Computed values

When SnNb₂CGe₂ (space group I4̄m2, no. 119) is calculated with PET-OMAD-S (machine-learned potential), the frequency of the lowest Γ-point optical mode (negative values denote imaginary frequencies) is 49.45 cm-1.
When FePt (space group Pm3̄m, no. 221) (on the lattice of FeCo) is calculated with MACE-MPA-0 (machine-learned potential) (remark: without LO-TO splitting), the highest-frequency Γ mode without LO–TO splitting is 293 cm-1.
When Cd₄GeSiO₈ (space group P3m1, no. 156) is calculated with mBJ, the effective mass of electrons is 0.39 mₑ.
When TaMoC₂ (space group P4/mmm, no. 123) is calculated with MACE-MPA-0 (machine-learned potential) (remark: without LO-TO splitting), the highest-frequency Γ mode without LO–TO splitting is 425 cm-1.
When ordered Ba₀.₂₅Sr₀.₇₅F₂ (space group Pm3̄m, no. 221) is calculated with PBE (remark: doubtful), the hole eff. mass (directional harmonic avg.) is 2.964 mₑ.
We ran HSE06@PBE on Cd₃ZnTe₂Se₂ (space group Amm2, no. 38) and found that its calculated bandgap is 1.18 eV.
When Pb₂PtMoH₁₂ (space group C2/m, no. 12) is calculated with PBE, the DOS within ~0.4 eV of E_F is 0.102 states/eV per atom and the spin polarisation in the vicinity of the Fermi level is -1.42 %.
We ran LDA on LaHgGa (space group P-6m2) and found that its DOS within ~0.2 eV of E_F is 0.776 states/eV per atom and its mean Fermi speed is 4.076 10⁵ m/s.
We ran PBEsol on ordered SnTe₀.₇₅Se₀.₂₅ (space group R3m, no. 160) (on the lattice of Ge4Te3Se) and found that its C44 is 79.60 GPa, its isotropic Poisson ratio (VRH) is 0.354, its polycrystalline P-wave velocity is 4.197 km s⁻¹, its polycrystalline shear wave velocity is 1.996 km s⁻¹ and its θ_D^el is 227.6 K.
We ran LDA on CuPt-ordered InP₀.₅As₀.₅ and found that its average volume per atom is 26.2 Å³ per atom.
When ZrW₂MoN₄ (space group P3m1, no. 156) (+3% uniaxial strain along [11-20]) is calculated with LAK, the DOS within ~0.2 eV of E_F is 0.373 states/eV per atom.
When ReWS₄ (space group Pm, no. 6) (+3% uniaxial strain along [100]) is calculated with rSCAN, the DOS within ~0.2 eV of E_F is 0.433 states/eV per atom.
When ZrTiN2 (space group R-3m) is calculated with WC, the DOS within ~0.2 eV of E_F is 0.389 states/eV per atom and the mean Fermi speed is 6.910 10⁵ m/s.
We ran LDA on Li₂Mg (space group Fd3̄m, no. 227) and found that its volumetric mass density is 1.135 g/cm^3, its avg. NN distance r_NN is 2.858 Å, its a-axis lattice constant is 7.645 Å and its mean Mg-site bond distance (CN = 16) is 3.205 Å.
We ran rSCAN on hcp Ru (space group P6₃/mmc, no. 194) and found that its average volume per atom is 13.5 Å³ per atom. In the lab, it shows a volume of 13.55 Å³/atom (diffraction).
When LiGaSe₂ (space group Pna2₁, no. 33) is calculated with r²SCAN, the effective mass of electrons is 0.30 mₑ.
We ran WC on rutile WO₂ and found that its calculated bandgap is 0.00 eV.
We ran PBE on WSi₃C₄ (space group P3m1, no. 156) and found that its E_f is -0.03 eV atom⁻¹.
We ran WC on Sb₂Te₃ (space group R3̄m, no. 166) (-1% biaxial strain in the (0001) plane) and found that its calculated bandgap is 0.00 eV. In experiments on unstrained Sb2Te3 (R-3m), the band gap is 0.3 eV (300 K).
When CuGaSn (space group I4mm, no. 107) is calculated with AM05, the average volume per atom is 17.9 Å³ per atom.
We ran AM05 on Sn2CGe (space group P3m1) (-1% uniaxial strain along [0001]) and found that its calculated bandgap is 0.00 eV.
When CdCr₂S₄ thiospinel (spins alternating (001) planes) is calculated with PBEsol, the largest single-site spin moment (m_max) is 2.563 μ_B. Experiment gives CdCr2S4 (normal cubic spinel, Fd-3m) an ordered moment of 3 μB (single crystal, for Cr, 2 K, SQUID magnetometry).
We ran HSE06@PBE on Na₂CaH₂Cl₂ (space group P4/mmm, no. 123) and found that its calculated min. direct gap is 3.837 eV.
When Pt₃Ni₄ (space group Cm, no. 8) (no spin) is calculated with PBE, the average volume per atom is 13.0 Å³ per atom.
We ran PBEsol on ordered Ta₀.₅Nb₀.₅C (space group P4/mmm, no. 123) (+0.75% biaxial strain in the (110) plane) and found that its average volume per atom is 11.1 Å³ per atom.
We ran PBEsol on MgY (space group P6̄m2, no. 187) and found that its incompressibility is 37 GPa. Experiment gives MgY (Pm-3m) a bulk modulus of 42 GPa (Voigt average from measured stiffnesses).
We ran PBEsol on ordered Ge₀.₁₂₅Si₀.₈₇₅C (space group P3m1, no. 156) and found that its C13 is 58.48 GPa, its C33 is 531.6 GPa, its C44 is 152.8 GPa, its isotropic Poisson ratio (VRH) is 0.175, its H_V (empirical estimate) is 27.28 GPa and its polycrystalline P-wave velocity is 11.28 km s⁻¹.
When Na₂NiSbF₇ (space group Imma, no. 74) is calculated with PBE+U, the net magnetization is 0.00 μB per atom.
When C15 CaPd2 (space group Fd-3m) is calculated with r²SCAN, the E_f is -0.72 eV atom⁻¹.
When Hf₃Zr₃N₄O₆ (space group Cm, no. 8) (+2.25% shear strain between [001] and [100]) is calculated with r²SCAN (remark: doubtful), the hole eff. mass (directional harmonic avg.) is 1.418 mₑ.
When B1 InN (-0.8% uniaxial strain along [001]) is calculated with PBE (remark: without LO-TO splitting), the highest-frequency Γ mode without LO–TO splitting is 281 cm-1. In the lab, InN (F-43m) shows a highest zone-centre phonon of 457 cm⁻¹ (film, Raman scattering).
We ran LDA on Cr2SeTe (space group Pmn21) (+2.4% uniaxial strain along [100], other dimensions held) and found that its net magnetization is 0.00 μB per atom.